formula  space group  system  functional  mean atomic volume [Å³/atom]  observed
burnt lime  -  -  vdW-DF  14.6  volume 13.97 Å³/atom (293 K, diffraction)
Ag4BaSb4Sr3  C2/m  -  PET-OMat-S (machine-learned potential)  30.0  -
Mo2N3Ta  Amm2  -  HSE06 hybrid DFT  10.1  -
MgZrIrIn  F-43m  -  HSE06 hybrid DFT  17.8  -
InZr5  P-62m  -  PET-OMat-S (machine-learned potential)  23.0  -
CuAu-type copper indium disulfide  -  +1.5% (110) biaxial strain  r2SCAN meta-GGA  21.4  unstrained CuInS2 (I-42d): volume 21.22 Å³/atom (diffraction)
CGe11  P3m1  -  HSEsol  20.5  -
Nb11Os  Immm  12 GPa  HISS  16.5  -